Calculated properties

TaWC2 (P63/mmc, No. 194) was studied in DFT (r2SCAN), where its mean atomic volume equals 10.9 Å³ per atom.
Within r2SCAN+U, MnPd2F6 (P21/c) is found to have a mean atomic volume of 13.7 Å³ per atom.
Within DFT (r2SCAN), Sr2Pd3Au3Ga4 (P6/mmm, No. 191) is found to have a mean atomic volume of 19.6 Å³ per atom.
Within r2SCAN+rVV10, KPdAlBr6 (P21/m, No. 11) is found to have a mean atomic volume of 31.8 Å³ per atom.
Within r2SCAN+rVV10, Cs4Zr3Br12 (R-3m) is found to have a mean atomic volume of 33.7 Å³ per atom.
Within DFT (PBEsol), Ca5Pd3Sb2 (R-3m, No. 166) is found to have a mean atomic volume of 23.2 Å³ per atom.
MnWCl5 (P-6, No. 174) was studied in r2SCAN+U, where its mean atomic volume equals 30.3 Å³ per atom.
Tl3TcO5 (R-3) was studied in DFT (r2SCAN), where its mean atomic volume equals 21.7 Å³ per atom.
Within DFT (r2SCAN), CoRhGe (Pnma, No. 62) (spin polarization neglected) is found to have a mean atomic volume of 12.6 Å³ per atom.
TlVHBr2 (C2, No. 5) was studied in r2SCAN+U+rVV10, where its mean atomic volume equals 24.6 Å³ per atom.
Within DFT (r2SCAN), Zr4Al2Pb (Cmmm) is found to have a mean atomic volume of 20.9 Å³ per atom.
Within DFT (r2SCAN), Sr5MnBi3O (P4/nmm, No. 129) is found to have a mean atomic volume of 30.9 Å³ per atom.
Ca2Fe3As4 (P2/c) was studied in DFT (r2SCAN), where its mean atomic volume equals 19.1 Å³ per atom.
Mn6PtAu2 (Immm) was studied in DFT (r2SCAN), where its mean atomic volume equals 15.3 Å³ per atom.
Within DFT (PBE), Sc2MgSi2 (P4/mbm, No. 127) is found to have a mean atomic volume of 18.7 Å³ per atom.
Within DFT (r2SCAN), Li2HfO3 (lithium metahafnate) (C2/c, No. 15) is found to have a mean atomic volume of 9.9 Å³ per atom.
Within DFT (r2SCAN), ZrMnCu2Be2 (Cmmm, No. 65) is found to have a mean atomic volume of 12.8 Å³ per atom.
Within HSE06+D3, Cs2NaYI6 (Fm-3m, No. 225) is found to have a mean atomic volume of 43.3 Å³ per atom.
Within DFT (r2SCAN), Tm2Au (Pnma, No. 62) is found to have a mean atomic volume of 24.7 Å³ per atom.
Within r2SCAN+U, LuFe2O4 (P2/m, No. 10) is found to have a mean atomic volume of 12.3 Å³ per atom. In experiments on LuFe2O4 (R-3m), the volume is 12.34 Å³/atom (diffraction).
PdCl2 (palladium dichloride) (P6/m, No. 175) was studied in DFT (PBE), where its mean atomic volume equals 37.1 Å³ per atom. In the lab, PdCl2 (Pnnm) shows a volume of 23.33 Å³/atom (diffraction).
Within r2SCAN+D4, SeICl3 (I-43m) is found to have a mean atomic volume of 34.2 Å³ per atom.
Within r2SCAN+rVV10, NaGeBr3 (Cmc21, No. 36) is found to have a mean atomic volume of 27.6 Å³ per atom.
TbAuGe (P63mc, No. 186) was studied in DFT (PBE), where its mean atomic volume equals 21.4 Å³ per atom.
CdNi4O8 (R-3m, No. 166) was studied in r2SCAN+U, where its mean atomic volume equals 11.7 Å³ per atom.
Within DFT (PBE), Zr6Os7Si5 (Imm2, No. 44) is found to have a mean atomic volume of 16.3 Å³ per atom.
Ti3Te (I-4) was studied in DFT (r2SCAN), where its mean atomic volume equals 18.4 Å³ per atom.
Within hybrid DFT (HSE06), MoO3 (molybdic oxide) (P63, No. 173) is found to have a mean atomic volume of 12.3 Å³ per atom. In the lab, MoO3 (Pnma) shows a volume of 12.69 Å³/atom (diffraction).
Within DFT (r2SCAN), LiHfTiO4 (Imma, No. 74) (spin polarization neglected) is found to have a mean atomic volume of 11.6 Å³ per atom.
BaTeO4 (barium tellurate) (C2/c, No. 15) was studied in DFT (r2SCAN), where its mean atomic volume equals 17.0 Å³ per atom. Measurements on BaTeO4 (P21/c) find a volume of 16.71 Å³/atom (295 K, diffraction).
Within DFT (r2SCAN), CuRhF6 (P312) is found to have a mean atomic volume of 11.0 Å³ per atom.
Within DFT (r2SCAN), CeNi4Ga (Cmmm, No. 65) is found to have a mean atomic volume of 14.0 Å³ per atom.